Simulation summary

Compound  Space group  Case  Theory  Remark  Result  experimental value
monoclinic GaTe  -  isolated sheet, 2-layer slab  HSE06@PBE  -  calculated lowest direct band-gap energy E_dir 1.988 eV  GaTe (C2/m): band gap 1.67 eV (nanostructure, 4 layers, room-temperature photoluminescence peak)
Pb3ZrTi2O9  Pm, #6  point defect Hf_Ti (5-fold site), substitution level 1/4  r²SCAN  doubtful: it includes the strain energy of another functional's geometry  energy of substitution -1.35 eV  -